Computed values

## KCuZrS<sub>3</sub> (Cmcm)
r2SCAN+rVV10 results
magnetic moment: 0.00 μB/atom

## K<sub>2</sub>NaCuCl<sub>6</sub> (P2<sub>1</sub>/c)
r2SCAN+rVV10 results
magnetic moment: 0.00 μB/atom

## HfZr<sub>2</sub>Rh (I-42m)
r2SCAN results
formation energy: -0.44 eV/atom

## MnTcCl<sub>5</sub> (C2/m)
r2SCAN+U+rVV10 results
formation energy: -1.19 eV/atom

## La<sub>3</sub>Ti<sub>4</sub>O<sub>12</sub> (Amm2)
PBE results
bulk modulus: 171 GPa

## cubic antiperovskite Ba3SbN (Pm-3m)
HSE06 results
computed least direct gap: 0.49 eV

## La5Sb3 (P63/mcm)
PBE results
formation energy: -1.01 eV/atom
lab value: formation enthalpy = -853.7 kJ/mol (300 K, direct-reaction isoperibol calorimetry)

## Lu<sub>2</sub>Bi<sub>2</sub>Hf<sub>3</sub>S<sub>12</sub> (C2/m)
r2SCAN+rVV10 results
formation energy: -1.53 eV/atom

## CaCoTc2O6 (R3)
r2SCAN+U results
volume: 11.7 Å³/atom

## LaSiP<sub>3</sub> (P1)
HSE06 results
computed band gap: 0.00 eV

## ThRh<sub>2</sub>B<sub>2</sub> (Fddd)
r2SCAN results
magnetic moment: 0.00 μB/atom

## Cs3PdAuO4 (P1)
a learned potential, on a structure that the potential relaxed and DFT didn't results
volume by a learned potential, on a structure that it relaxed and DFT didn't: 24.00 Å³ per atom
formation energy by a learned potential, on a structure that it relaxed and DFT didn't: -1.001 eV per atom
energy above rivals by a learned potential, on a structure that it relaxed and DFT didn't: 46 meV per atom

## AcTaO<sub>4</sub> (Cmc2<sub>1</sub>)
r2SCANh results
magnetic moment: 0.00 μB/atom

## LiMnCrF<sub>6</sub> (P-31c)
r2SCAN results
largest atomic moment: 4.26 μB
magnetisation: 0.23 T
lead of parallel spins over the best other order: -7 meV per magnetic atom
lab value: LiMnCrF6 (phase not stated): saturation moment per atom = 0.456 μB (4.2 K)

## cadmium thiochromite thiospinel
r2SCAN results
density: 4.21 g/cm³
energy above competing phases: -38 meV/atom
cohesive energy: 3.85 eV/atom
lab value: density = 4.259 g/cm³ (spinel, theoretical full density)

## BaGdFe<sub>2</sub>O<sub>5</sub> (Pmma)
r2SCAN+U results
density: 6.78 g/cm³

## MnRhAs (F-43m)
PBE results
magnetic moment: 1.02 μB/atom

## wurtsalt ZnZrN<sub>2</sub>
r2SCAN results
volume: 12.3 Å³/atom

## NaSb2 (C2/m)
HSE06 results
computed band gap: 0.30 eV

## Na5W14O44 (P-1)
r2SCAN results
computed band gap: 0.00 eV

## Au<sub>2</sub>MnAl (P4/mmm)
r2SCAN results
density: 12.26 g/cm³
energy above competing phases: 9 meV/atom
cohesive energy: 3.79 eV/atom
states at Fermi level: 0.28 per eV per atom

## beta-niobium hemicarbide
PBE results
magnetic moment: 0.00 μB/atom

## CsCoCl4 (C2/c)
r2SCAN+U results
density: 3.21 g/cm³
energy above competing phases: 108 meV/atom

## Cs<sub>2</sub>In<sub>3</sub>Sb<sub>3</sub>Te (Cm)
r2SCAN+rVV10 results
shear modulus: 10 GPa
Young's modulus: 26 GPa

## CsRb<sub>2</sub>TlSe<sub>2</sub> (Pmn2<sub>1</sub>)
r2SCAN+rVV10 results
bulk modulus: 18 GPa

## Au4P2S6 (P-1)
optB86b-vdW results
magnetic moment: 0.00 μB/atom

## Sr<sub>2</sub>CuMnO<sub>3</sub>S (P4/nmm)
r2SCAN results
remark: the magnetic order is undecided
largest atomic moment: 3.23 μB
magnetisation: 0.40 T
size of the spin polarisation at Fermi level: 81 %
lead of parallel spins over the best other order: 1 meV per magnetic atom
lab value: ordered moment = 2.83 μB (for Mn, neutron powder diffraction)

## VMnSi (Pnma)
r2SCAN results
largest atomic moment: 2.42 μB
magnetisation: 0.62 T
size of the spin polarisation at Fermi level: 21 %
lead of parallel spins over the best other order: 25 meV per magnetic atom

## KNaCu4P2 (R3m)
HSE06 results
volume: 24.3 Å³/atom

## Pb<sub>2</sub>F<sub>7</sub> (I4/m)
r2SCAN+rVV10 results
magnetic moment: 0.00 μB/atom

## caesium tetraiodocadmate (Fd-3m)
HSE06 results
computed least direct gap: 3.62 eV

## Ba<sub>3</sub>Al<sub>2</sub>Si<sub>3</sub> (P-62m)
r2SCAN results
volume: 30.6 Å³/atom